Within GLLB-SC, tetragonal InAl2BN4 [No. 111] (ε_[001] = +2%, uniaxial) is found to have a calculated E_gap of 3.48 eV.
MgHgS2 [P-4m2] (-2% biaxial strain in the (001) plane) was studied in PBE+D3, where its average electron effective mass equals 0.16 m_e.
NaZnSb [P4/nmm] was studied in PBEsol, where its calculated E_gap equals 0.00 eV.
Within PBEsol, hexagonal tantalum diboride is found to have a crystallographic density D_x of 12.42 g/cm³, an average nearest-neighbor distance of 1.995 Å, a lattice parameter a of 3.085 Å, a length of lattice vector c of 3.286 Å and an average nearest-neighbor distance at the 12-coordinate Ta site of 2.423 Å. Measurements on it find a density of 12.5 g/cm³ and a = 3.098, c = 3.227 Å (AlB2 type).
Within HSEsol, rhombohedral ordered Mg0.5Zn0.5Se [No. 166] ((0001)-plane biaxial strain: +2%, cell clamped out of plane) is found to have a calculated minimum vertical band gap of 1.423 eV.
3R-silver indium oxide (at 8 gigapascals) was studied in PBEsol, where its lattice parameter a equals 3.190 Å, its length of lattice vector c equals 18.71 Å, its crystallographic density D_x equals 7.696 g/cm³, its average nearest-neighbor distance equals 2.060 Å, its minimum first-shell distance around O equals 2.034 Å and its longest O bond length in the first coordination shell equals 2.137 Å. Measurements on AgInO2 (3-layer polytype, R-3m) at ambient pressure find a = 3.276, c = 18.875 Å (powder X-ray diffraction).
cubic ZrNbMo2 [No. 225] was studied in MACE-MPA-0 (machine-learned potential), where its volume equals 17.9 Å³/atom.
Within PBEsol, trigonal Mo2NbCN2 [No. 156] (fixed Ta2NbCN2 cell) is found to have a DOS within ~0.2 eV of E_F of 0.335 states/eV per atom, an orientationally averaged unscreened plasma frequency of 3.710 eV, a ħω_p,ab of 4.136 eV, an unscreened plasma frequency along c of 2.662 eV, a ρ_0λ averaged over transport directions of 14.98 10⁻¹⁶ Ω m² and an in-plane ρ_0 × λ (⊥ c) of 12.70 10⁻¹⁶ Ω m².
Within PBEsol, cubic perovskite cesium cadmium fluoride [No. 221] ((001) in-plane biaxial strain of +1%) is found to have an elastic strain energy of 1.266 meV atom⁻¹ and an average in-plane stress (tensile positive) of 1.162 GPa.
Within GW (G0W0 from PBE), cubic InB3N4 [No. 215] ((001) in-plane biaxial strain of -0.75%) is found to have a calculated E_gap of 4.52 eV.
Within PET-OMat-S+D3(BJ) (machine-learned potential), trigonal GeSSe [No. 156] is found to have a softest optical mode frequency at q = 0 (negative if unstable) of 136.9 cm^-1.
Within PBE, hexagonal TaVN2 [No. 187] is found to have a volume of 9.9 Å³/atom.